Simulation summary

Calculations on CsRbNa₂S₂ (P4mm) with PBEsol+D4 yield an electron effective mass m* of 0.28 m0.

With PET-MAD-S 1.6 (machine-learned potential), we obtain for In₃PAs₂ (I4̄m2) a K_0 of 59 GPa.

Calculations on ScIn₂GaN₄ (Pmm2) with DFT-r2SCAN yield a formation energy from the elements of -0.49 eV atom⁻¹.

Calculations on Mg₂CdZnS₄ (P4̄2m) with DFT-r2SCAN yield a directional harmonic mean hole mass ⟨1/m_h*⟩⁻¹ of 0.559 m0, a maximum zone-centre phonon frequency ω_max of the modelled cell of 347.8 1/cm and a ΔH_mix relative to Mg₃ZnS₄ (P4̄3m) and Cd₃ZnS₄ (P4̄3m) of 0.282 meV/atom.

Calculations on A15 V₃Au (+1.6% biaxial strain in the (110) plane) with PET-MAD-S 1.6 (machine-learned potential) yield an average volume per atom of 14.4 A^3/atom. When unstrained V3Au (Pm-3m) is measured, the volume is 15.57 Å³/atom (diffraction).

Calculations on HfTiAu2 (P4mm) with HSE12 yield an average volume per atom of 18.0 A^3/atom.

Calculations on YSc₂In₂N₅ (Cm) with DFT-PBEsol yield a lowest optical-branch frequency at the BZ center (negative for an imaginary mode) of 117.4 1/cm, a direction-averaged optical dielectric constant of 9.595 and an orientationally averaged refractive index in the long-wavelength limit of 3.098.

Calculations on Hf₂TiRu₃Fe₃Pb₃ (Imm2) with DFT-PBEsol yield a K_0 of 195 GPa.